Simulation summary

Experiment gives BP (F-43m) a shear modulus of 136 GPa, a Young's modulus of 324 GPa, a Poisson's ratio of 0.19, a C11 of 315 GPa (cubic, single crystal, 298 K) and a C12 of 100 GPa (293 K).
Task: estimate the PBE0 result for cubic boron phosphide.
Answer: isotropic shear modulus 176 GPa, isotropic Young's modulus 395 GPa, isotropic Poisson's ratio 0.123, elastic constant C11 368 GPa, elastic constant C12 78.5 GPa and elastic constant C13 78.5 GPa

Task: estimate the DFT (LDA) result for WB$_4$ (tungsten tetraboride) (space group P6$_3$/mmc).
Answer: isotropic shear modulus 230 GPa, isotropic Young's modulus 557 GPa, isotropic Poisson's ratio 0.210, elastic constant C11 593 GPa, elastic constant C12 138 GPa and elastic constant C13 113 GPa

In experiments on AlTi4N3 (P63/mmc), the shear modulus is 127 GPa, the Young's modulus is 310 GPa (polycrystal, less than 1 vol% TiN) and the Poisson's ratio is 0.22 (polycrystal, 295 K, ultrasonic pulse-echo).
Task: estimate the AM05 result for AlTi$_4$N$_3$ (space group P6$_3$/mmc).
Answer: isotropic shear modulus 162 GPa, isotropic Young's modulus 389 GPa, isotropic Poisson's ratio 0.195, elastic constant C11 435 GPa, elastic constant C12 110 GPa and elastic constant C13 109 GPa

In the lab, Bi4Ge3O12 (I-43d) shows a C11 of 115.8 GPa (single crystal, 298 K) and a C12 of 27 GPa (single crystal, 298 K).
Q: What does revTPSS give for Bi4Ge3O12 (space group I-43d)?
A: The isotropic shear modulus is 42.3 GPa, the isotropic Young's modulus is 100 GPa, the isotropic Poisson's ratio is 0.182, the elastic constant C11 is 112 GPa, the elastic constant C12 is 22.9 GPa and the elastic constant C13 is 22.9 GPa.

Task: estimate the DFT (LDA) result for sodalite-type Ca$_4$Al$_6$WO$_{16}$ (space group I-43m).
Answer: isotropic shear modulus 33.4 GPa, isotropic Young's modulus 89.5 GPa, isotropic Poisson's ratio 0.338, elastic constant C11 114 GPa, elastic constant C12 81.0 GPa and elastic constant C13 81.0 GPa

Task: estimate the PBE+U result for Cs$_2$W$_3$O$_9$(TeO$_3$) (space group P6$_3$).
Answer: isotropic shear modulus 24.5 GPa, isotropic Young's modulus 62.5 GPa, isotropic Poisson's ratio 0.278, elastic constant C11 150 GPa, elastic constant C12 57.5 GPa and elastic constant C13 21.4 GPa

Task: estimate the SCAN result for CdSb (cadmium antimonide) (space group Pbca).
Answer: isotropic shear modulus 20.7 GPa, isotropic Young's modulus 54.1 GPa, isotropic Poisson's ratio 0.307, elastic constant C11 67.7 GPa, elastic constant C12 35.9 GPa and elastic constant C13 29.8 GPa

Measurements on Tb (P63/mmc) find a shear modulus of 22.8 GPa (hcp), a Young's modulus of 57.5 GPa (low reliability), a Poisson's ratio of 0.261 (α, 298 K), a C11 of 67.88 GPa (single crystal, 295 K, ultrasonic pulse superposition), a C12 of 24.32 GPa (α, hcp, single crystal, 300 K, adiabatic) and a C13 of 21.79 GPa (α, close-packed hexagonal, single crystal, 300 K).
Q: What does r2SCAN0 give for α-terbium metal (remark: perhaps far from converged in the k-mesh)?
A: The isotropic shear modulus is 33.8 GPa, the isotropic Young's modulus is 80.5 GPa, the isotropic Poisson's ratio is 0.191, the elastic constant C11 is 91.7 GPa, the elastic constant C12 is 27.1 GPa and the elastic constant C13 is 14.2 GPa.

Q: What does vdW-DF2 give for Ca4GdO(BO3)3 (space group Cm)?
A: The isotropic shear modulus is 42.7 GPa, the isotropic Young's modulus is 112 GPa, the isotropic Poisson's ratio is 0.308, the elastic constant C11 is 160 GPa, the elastic constant C12 is 61.3 GPa and the elastic constant C13 is 74.4 GPa.

Experiment gives Be4B (P4/nmm) a shear modulus of 135 GPa (ceramic, contains BeO and BeB2 impurities, some porosity) and a Poisson's ratio of 0.094 (ceramic, 1.5% voids).
Task: estimate the vdW-DF3-opt2 result for Be4B (space group P4/nmm).
Answer: isotropic shear modulus 151 GPa, isotropic Young's modulus 333 GPa, isotropic Poisson's ratio 0.104, elastic constant C11 376 GPa, elastic constant C12 -13.3 GPa and elastic constant C13 58.2 GPa

Task: estimate the AM05 result for sursassite Mn$_2$Al$_3$Si$_3$O$_{11}$(OH)$_3$.
Answer: isotropic shear modulus 75.6 GPa, isotropic Young's modulus 190 GPa, isotropic Poisson's ratio 0.260, elastic constant C11 208 GPa, elastic constant C12 87.2 GPa and elastic constant C13 77.8 GPa

Task: estimate the rev-vdW-DF2 result for KCN (space group Pmmn).
Answer: isotropic shear modulus 6.09 GPa, isotropic Young's modulus 16.4 GPa and isotropic Poisson's ratio 0.345

In experiments on ZnFe2O4 (Fd-3m), the shear modulus is 62.5 GPa (single crystal, Hill average of ultrasonic elastic constants of Watanabe et al.), the C11 is 233.8 GPa (single crystal, 0 K, ultrasound velocity) and the C12 is 148.4 GPa (ultrasonic phase comparison).
Q: What does BLYP give for spinel ZFO?
A: The isotropic shear modulus is 58.0 GPa, the isotropic Young's modulus is 153 GPa, the isotropic Poisson's ratio is 0.322, the elastic constant C11 is 195 GPa, the elastic constant C12 is 118 GPa and the elastic constant C13 is 118 GPa.

As measured, Ni3Sn4 (C2/m) has a shear modulus of 50 GPa (293 K, from Young's modulus and Poisson's ratio measured in compression), a Young's modulus of 133.3 GPa (298 K) and a Poisson's ratio of 0.33 (static compression test).
Task: estimate the r2SCAN+D4 result for Ni$_3$Sn$_4$ (space group C2/m).
Answer: isotropic shear modulus 57.3 GPa, isotropic Young's modulus 148 GPa, isotropic Poisson's ratio 0.289, elastic constant C11 208 GPa, elastic constant C12 74.2 GPa and elastic constant C13 72.7 GPa

In the lab, Ru (P63/mmc) shows a shear modulus of 190.9 GPa (single crystal, 295 K), a Young's modulus of 410 GPa (293 K), a Poisson's ratio of 0.251 (hcp), a C11 of 563 GPa (hcp, 300 K), a C12 of 187.8 GPa (hcp, single crystal, 298 K) and a C13 of 168 GPa.
Task: estimate the r2SCAN0 result for Ru (ruthenium metal).
Answer: isotropic shear modulus 246 GPa, isotropic Young's modulus 609 GPa, isotropic Poisson's ratio 0.238, elastic constant C11 700 GPa, elastic constant C12 223 GPa and elastic constant C13 214 GPa

Task: estimate the DFT (LDA) result for Co$_3$Al$_2$Si$_3$O$_{12}$ (space group Ia-3d).
Answer: isotropic shear modulus 92.3 GPa, isotropic Young's modulus 239 GPa, isotropic Poisson's ratio 0.297, elastic constant C11 324 GPa, elastic constant C12 134 GPa and elastic constant C13 134 GPa

Q: What does r2SCAN0 give for Rb$_2$CuCl$_4$ (rubidium tetrachlorocuprate) (space group Cmce)?
A: The isotropic shear modulus is 9.09 GPa, the isotropic Young's modulus is 23.5 GPa, the isotropic Poisson's ratio is 0.293, the elastic constant C11 is 43.8 GPa, the elastic constant C12 is 11.8 GPa and the elastic constant C13 is 11.8 GPa.

Task: estimate the DFT (LDA) result for perovskite europium manganite.
Answer: isotropic shear modulus 85.3 GPa, isotropic Young's modulus 222 GPa, isotropic Poisson's ratio 0.302, elastic constant C11 272 GPa, elastic constant C12 108 GPa and elastic constant C13 145 GPa

Q: What does PBE0 give for perovskite strontium germanate?
A: The isotropic shear modulus is 136 GPa, the isotropic Young's modulus is 331 GPa, the isotropic Poisson's ratio is 0.218, the elastic constant C11 is 335 GPa, the elastic constant C12 is 126 GPa and the elastic constant C13 is 126 GPa.

Experimentally, V2AlC (P63/mmc) has a shear modulus of 116 GPa (polycrystal, ultrasonic speeds of sound), a Young's modulus of 235 GPa and a Poisson's ratio of 0.2 (211 MAX phase).
Task: estimate the DFT-r2SCAN result for vanadium aluminum carbide MAX phase (space group P6$_3$/mmc).
Answer: isotropic shear modulus 139 GPa, isotropic Young's modulus 333 GPa, isotropic Poisson's ratio 0.202, elastic constant C11 354 GPa, elastic constant C12 87.5 GPa and elastic constant C13 111 GPa

Measurements on SrF2 (Fm-3m) find a shear modulus of 35 GPa, a Young's modulus of 89.8 GPa (260 K, Hill average of single-crystal elastic constants), a Poisson's ratio of 0.29, a C11 of 124.6 GPa (single crystal, 300 K) and a C12 of 43.05 GPa (fluorite, single crystal, 300 K, ultrasonic).
Task: estimate the r2SCAN+D3 result for fluorite-type strontium fluoride.
Answer: isotropic shear modulus 36.0 GPa, isotropic Young's modulus 93.3 GPa, isotropic Poisson's ratio 0.296, elastic constant C11 130 GPa, elastic constant C12 49.6 GPa and elastic constant C13 49.6 GPa

In experiments on Cu3SbSe4 (I-42m), the shear modulus is 19 GPa (298 K), the Young's modulus is 53 GPa (298 K) and the Poisson's ratio is 0.3 (polycrystal, 96.6% dense, 295 K, from measured sound velocities).
Task: estimate the DFT-HSE06 result for famatinite-type Cu$_3$SbSe$_4$.
Answer: isotropic shear modulus 26.4 GPa, isotropic Young's modulus 68.9 GPa, isotropic Poisson's ratio 0.306, elastic constant C11 79.7 GPa, elastic constant C12 48.7 GPa and elastic constant C13 48.5 GPa

Task: estimate the DFT-HSE06 result for CoCO$_3$ (cobalt(II) carbonate) (space group R-3c).
Answer: isotropic shear modulus 60.1 GPa, isotropic Young's modulus 156 GPa, isotropic Poisson's ratio 0.297, elastic constant C11 258 GPa, elastic constant C12 108 GPa and elastic constant C13 77.3 GPa

Q: What does r2SCAN+rVV10 give for YCu$_2$ (space group Imma)?
A: The isotropic shear modulus is 19.2 GPa, the isotropic Young's modulus is 54.0 GPa, the isotropic Poisson's ratio is 0.402, the elastic constant C11 is 141 GPa, the elastic constant C12 is 67.8 GPa and the elastic constant C13 is 98.8 GPa.